Simulation summary

crystal & space group & system & experiment & method & remark & cell volume per atom [Å3/atom] \\
\hline
ilmenite-type MgSnO3 & R-3 & - & - & r²SCAN & - & 11.3 \\
Ga4Al4N7As & Pm & - & - & PBE & - & 12.5 \\
ordered Sn$_{0.5}$Ge$_{0.2}$Si$_{0.3}$ & R3m & +3% uniaxial strain along [0001] & - & GFN1-xTB (tight binding) & - & 28.1 \\
Ti3CN2 & C2/m & - & - & GFN1-xTB (tight binding) & - & 9.4 \\
CrNaCsO$_3$ & Cmcm & - & - & PBE+U & - & 16.0 \\
In$_4$Au & Ccce & -1% biaxial strain in the (010) plane & - & vdW-DF2 & - & 31.1 \\
Ge7Sn & P3m1 & +1.5% biaxial strain in the (0001) plane & - & PBE & - & 26.0 \\
ZnN$_2$O$_6$ & Pa-3 & - & - & SevenNet-0 (machine-learned potential) & - & 12.4 \\
NiPtCo$_2$Fe$_2$ & P4mm & +2.4% biaxial strain in the (001) plane & - & PBE & - & 12.3 \\
PbZrBa$_2$O$_6$ & Fm-3m & -1.5% biaxial strain in the (111) plane & - & PET-OMat-S (machine-learned potential) & - & 15.5 \\
NiCoFe$_2$ & P4mm & +1.5% uniaxial strain along [110] & - & PBEsol & - & 11.0 \\
spinel Cr$_2$ZnSe$_4$ & - & - & - & SevenNet-0 (machine-learned potential) & - & 21.3 \\
Y$_2$SrSi$_2$ & P4mm & +1% uniaxial strain along [001] & - & SevenNet-0 (machine-learned potential) & doubtful: it relaxed to a cell whose proportions differ from the given one's by over 8% & 36.3 \\
aluminium diboride & P6/mmm & - & - & PBE & - & 8.6 \\
SrGeN2 & P4/nmm & - & - & MACE-MPA-0 (machine-learned potential) & - & 14.3 \\
SnSi2Ge3 & Imm2 & +2.4% biaxial strain in the (001) plane & - & GFN1-xTB (tight binding) & - & 24.9 \\
2H-WSSe & P6$_3$mc & -1% biaxial strain in the (0001) plane & - & r2SCAN+D3(BJ) & - & 18.9 \\
Ti2CN & R-3m & - & - & LDA & - & 9.4 \\
InZr$_2$C MAX phase & P6$_3$/mmc & - & - & r²SCAN & - & 18.4 \\
BiSbTe$_3$ & Cm & - & - & PBE+D3(BJ) & - & 31.8 \\
In$_3$Mg & Pm-3m & - & - & LDA & - & 22.8 \\
tripotassium arsenide & Fm-3m & - & K3As (P63/mmc): volume 36.99 Å³/atom (diffraction) & LDA & - & 30.0 \\
CoNiB2 & P4/mmm & - & - & PET-OMat-S (machine-learned potential) & - & 7.8 \\
MgCd$_5$S$_3$Se$_3$ & P3m1 & - & - & PBEsol & - & 26.0 \\